Pt5Os in Cmmm by r2SCAN -> lowest optical phonon at the zone centre (negative if imaginary) 93.33 cm⁻¹
GaMg3N in Pm-3m by LAK -> formation energy -0.40 eV/atom
La2NSeF in C2/m by PBEsol -> static dielectric constant 18.6
ordered K0.5Na0.5AlSi in P4mm by SevenNet-0 (machine-learned potential) -> bulk modulus 22 GPa
CdPb2I6 in C2/m by r²SCAN+rVV10 -> calculated smallest direct gap 2.800 eV
Tl2MgCaBrCl5 in P1 by LDA (remark: doubtful) -> volume 25.3 Å³/atom
Al6Pt3NbTa2 in Cmmm by HISS -> calculated band gap 0.00 eV
AuNa4Cl3 in Pm-3m by PBEsol -> formation energy -1.32 eV/atom
InSBr in Pmn21 by optB88-vdW -> formation energy -0.88 eV/atom
NiPtHf2 in Amm2 by SevenNet-0 (machine-learned potential) -> volume 17.6 Å³/atom
Na7LiS4 in Pm by PBEsol -> volume 20.0 Å³/atom
AlCo2Cr in Fm-3m, -1% (001) biaxial strain by r2SCAN -> density 7.250 g/cm³, mean distance to the nearest neighbour 2.447 Å, shortest distance from Co to its first shell of neighbours 2.447 Å, longest distance from Co to its first shell of neighbours 2.447 Å, strain normal to the (001) plane 1.178 %
Y3CoAl3Sn2 in P-62m by PBEsol -> calculated band gap 0.00 eV
TiMoCu in P4/nmm, +1.5% biaxial strain in the (100) plane, other dimensions held by r2SCAN -> mean distance to the nearest neighbour 2.648 Å, shortest distance from Ti to its first shell of neighbours 2.661 Å, longest distance from Ti to its first shell of neighbours 2.765 Å
ordered Cd0.8Hg0.2Se in R3m, under 4 GPa pressure by PBEsol -> volume 26.5 Å³/atom
AlB2N3 in P3m1, +2% biaxial strain in the (11-20) plane by evGW0@r²SCAN -> calculated smallest direct gap 5.918 eV
B2NP in P-4m2 by GFN1-xTB (tight binding) -> volume 8.9 Å³/atom
RhNi3Ta2 in R-3m by HSE06 -> shear modulus (Hill average) 93.23 GPa, Young's modulus (Hill average) 248.4 GPa, elastic constant C11 406.2 GPa, elastic constant C12 186.4 GPa, elastic constant C13 191.5 GPa, elastic constant C33 295.7 GPa
PtRuO4 in Cmmm by SevenNet-0 (machine-learned potential) (remark: without LO-TO splitting) -> highest zone-center phonon frequency 647 cm-1
SnSeS4 in P2/m, under 2 GPa pressure by PBE0 -> calculated smallest direct gap 2.721 eV
BN in P-6m2, uniaxially strained by -4.5% along [1-100], zero transverse strain by rev-vdW-DF2 -> energy relative to the unstrained cell 53.50 meV/atom, uniaxial stress, positive in tension -44.21 GPa
B20 NiSi in P213, +2.4% uniaxial strain along [001], other dimensions held by PBEsol -> lowest optical phonon at the zone centre (negative if imaginary) 98.32 cm⁻¹
ordered Ga0.75Al0.25P0.25As0.75 in Pmm2, +1% (001) biaxial strain by PBEsol -> calculated band gap 0.92 eV
PbSn2ZnS4 in Cm, -1.5% biaxial strain in the (100) plane by r2SCAN -> volume 25.3 Å³/atom
CoMoCu in P4/nmm, on the lattice of TiMoCu by r2SCAN -> calculated band gap 0.00 eV
Ga2Se2Te in I41md, -4.5% biaxial strain in the (110) plane by r²SCANh -> volume 27.3 Å³/atom; vs experiment: unstrained Ga2Se2Te (I41md): volume 28.26 Å³/atom (diffraction)
AlRhPd2 in P4/mmm by PET-OMat-S (machine-learned potential) -> shear modulus (Hill average) 62.15 GPa, Young's modulus (Hill average) 167.0 GPa, elastic constant C11 220.4 GPa, elastic constant C12 172.1 GPa, elastic constant C13 140.8 GPa, elastic constant C33 254.4 GPa
PdSeO4 in C2/c, +1.2% uniaxial strain along [100] by PBEsol -> energy relative to the unstrained cell 0.119 meV/atom, uniaxial stress, positive in tension 0.208 GPa
CdAu2SiSe3Te in Cm by TASK -> mean electron effective mass 0.14 m_e
Cs3LiBr4 in Pm-3m by PBEsol -> elastic Debye temperature 126.3 K
NiNbAs in P-62m by HSE06 -> density of states within about 0.2 eV of the Fermi level 0.418 states/eV per atom
In3CrNb2Hf6 in Cmmm by HSEsol -> calculated band gap 0.00 eV